At the r2SCAN+rVV10 level, HfScSb in P4/nmm, tetragonal shows a heat of formation of -0.77 eV/atom. At the r²SCAN level, Mg2BO3F in Pnma, orthorhombic shows a heat of formation of -3.10 eV/atom. At the r²SCAN level, NaGe3P3 in Pmc21, orthorhombic shows a heat of formation of -0.22 eV/atom. At the HSE06+D3 level, Pb2Bi2Se4S in P-3m1 shows a heat of formation of -0.50 eV/atom. According to r²SCAN, PdCa4O6 in R-3c, rhombohedral has a heat of formation of -2.55 eV/atom. At the r²SCAN level, Pd2BaO4 in I41/a, tetragonal shows a heat of formation of -1.29 eV/atom. According to r²SCAN, Au3Ba2 in Cmcm, orthorhombic has a heat of formation of -0.80 eV/atom. At the r²SCAN level, Pr3NaGe4O13 in P-1, triclinic shows a heat of formation of -2.58 eV/atom. According to r²SCAN, Ga9Ru5Ca2 in I4/mmm, tetragonal has a heat of formation of -0.47 eV/atom. According to r²SCAN, Cu2Ni5V in I4/mmm, tetragonal has a heat of formation of -0.09 eV/atom. At the r2SCAN+U level, lithium chromium titanium oxide in Imma, orthorhombic shows a heat of formation of -2.80 eV/atom. At the r²SCAN level, orthorhombic barium dichloride shows a heat of formation of -2.94 eV/atom. Experimentally, BaCl2 (Pnma) has a formation enthalpy of -2.971 eV/atom (298.15 K). According to r²SCAN, AlN in F-43m has a heat of formation of -1.61 eV/atom. Experimentally, AlN (P63mc) has a formation enthalpy of -76.1 kcal/mol, or -1.65 eV/atom (298 K, dissociation pressure). At the r2SCAN+rVV10 level, YInSe3 in Pnma shows a heat of formation of -1.36 eV/atom. According to r²SCAN, Ru2CuAl3 in P-3m1 has a heat of formation of -0.61 eV/atom. At the r2SCAN+U level, Mn2TaSe6 in C2/m shows a heat of formation of -0.66 eV/atom. According to optB86b-vdW, Y4CI5 in C2/m has a heat of formation of -1.20 eV/atom. According to r²SCAN, GaHf2N in P63/mmc, hexagonal has a heat of formation of -1.24 eV/atom. At the r²SCAN level, Th3Cd2C in Cmmm shows a heat of formation of -0.29 eV/atom. At the r²SCAN level, B2 RuHf in Pm-3m, cubic shows a heat of formation of -0.86 eV/atom. Experimentally, it has a formation enthalpy of -183.6 kJ/mol (calorimetry). According to r²SCAN, Al3CaLiN4 in I41/a, tetragonal has a heat of formation of -1.39 eV/atom. According to r²SCAN, ZrCuCsS3 in Cmcm, orthorhombic has a heat of formation of -1.51 eV/atom. According to r²SCAN, Ag4SeO4Te in P213, cubic has a heat of formation of -0.44 eV/atom. At the r2SCAN+rVV10 level, Ga2Ag2Te3Se in C2, monoclinic shows a heat of formation of -0.35 eV/atom.